## hexagonal CdTe, at 4 GPa
HSEsol results
V/N: 32 Å³ per atom
experimental value: CdTe (F-43m) at ambient pressure: volume = 34.01 Å³/atom (diffraction)

## tetragonal Sc4Mo4Sn3Ge (space group I4mm)
r²SCAN results
V/N: 20 Å³ per atom

## InAlPSb (space group R3m), -2.4% biaxial strain in the (0001) plane
r²SCAN results
V/N: 26 Å³ per atom

## monoclinic WMoSiGe3 (space group Cm), +1% uniaxial strain along [100]
LDA results
V/N: 14 Å³ per atom

## Ga2PbBr6 (space group R3), -3% biaxial strain in the (0001) plane
rVV10 results
V/N: 32 Å³ per atom

## cubic ZrAuAl (space group F-43m), +2% biaxial strain in the (001) plane
PBEsol results
V/N: 21 Å³ per atom

## ZrSiN2O (space group Cc)
LDA results
V/N: 15 Å³ per atom

## Ta2W2Mo (space group I4mm), +2% uniaxial strain along [100]
EAM (force field) results
V/N: 17 Å³ per atom

## Mn2FeSn3 (space group Cmmm)
SevenNet-0 (machine-learned potential) results
V/N: 19 Å³ per atom

## Cd2Hg2SeTe3 (space group Pmm2)
PBEsol results
V/N: 33 Å³ per atom

## LaCoZnGa2 (space group I-4m2)
MACE-MPA-0 (machine-learned potential) results
V/N: 19 Å³ per atom

## rhombohedral VRuCoSi3 (space group R3m), at 6 GPa
r²SCAN results
V/N: 14 Å³ per atom

## LiO (space group P-62m)
AM05 results
V/N: 8 Å³ per atom
experimental value: LiO (P63/mmc): volume = 8.37 Å³/atom (diffraction)

## tetragonal K2LiScI2Br4 (space group I4/m), +1.5% biaxial strain in the (110) plane
PET-OMAD-S (machine-learned potential) results
V/N: 31 Å³ per atom

## tetragonal CsLi2F3 (space group I4/mmm)
r²SCAN results
V/N: 13 Å³ per atom

## triclinic Ag2CdGeSe2S2 (space group P1)
HSE06 results
V/N: 25 Å³ per atom

## B2 LiPd, +3% biaxial strain in the (111) plane
HSE06 results
V/N: 14 Å³ per atom
experimental value: unstrained LiPd (Pm-3m): volume = 13.19 Å³/atom (diffraction)

## NbZn (space group P4/mmm)
optB88-vdW results
V/N: 16 Å³ per atom

## kotulskite (PdTe) (space group P63/mmc), +2.4% biaxial strain in the (10-10) plane
HSE06 results
V/N: 22 Å³ per atom
experimental value: unstrained PdTe (P63/mmc): volume = 21.17 Å³/atom (diffraction)

## rhombohedral Ag5Sn (space group R32), +1.2% biaxial strain in the (10-10) plane
vdW-DF-cx results
V/N: 18 Å³ per atom

## monoclinic Cd2BN2Cl (space group C2/c)
PBEsol0 results
V/N: 17 Å³ per atom

## monoclinic PtAgCu3 (space group Cm)
r²SCAN results
V/N: 14 Å³ per atom

## orthorhombic Ti3Ag5 (space group Amm2)
PBEsol results
V/N: 17 Å³ per atom

## trigonal TaSi2C3 (space group P3m1), +2% uniaxial strain along [0001]
AM05 results
V/N: 12 Å³ per atom